Calculated properties

With LDA, we obtain for CuTiO2 (#166) a volume per atom of 11 Å³ per atom. With PET-OMat-S+D3(BJ) (machine-learned potential), we obtain for Al2PAs (#160) a volume per atom of 21 Å³ per atom. Calculations on tetragonal barium titanate (#99) with PBEsol+U yield a volume per atom of 13 Å³ per atom. In the lab, it shows a volume of 12.85 Å³/atom (diffraction). With WC, we obtain for La2MoN2O2 (#187) (P = 3 GPa) a DOS within ~0.2 eV of EF of 0.289 states/eV per atom and a maximum site-projected spin moment of 0.757 Bohr magnetons. With LDA, we obtain for δ-H3AlO3 (-1% biaxial strain parallel to (001)) an electron band mass of 0.44 m0. With r²SCAN, we obtain for In2Al3Sb2As3 (#160) (P = 2 GPa) a lattice parameter a of 4.219 Å, a length of lattice vector c of 52.02 Å, a calculated density of 4.838 g/cm^3, a nearest-neighbor distance averaged over all atoms of 2.535 Å and a Sb-site bond length averaged over the 4 nearest neighbours of 2.673 Å. With PBE+D3(BJ), we obtain for Mo4SeS7 (#8) (+0.75% biaxial strain parallel to (001)) (remark: doubtful) an electron band mass of 0.58 m0. With PET-MAD-S 1.6 (machine-learned potential), we obtain for MgZnSnSe4 (#82) a formation enthalpy of -0.8 eV atom⁻¹.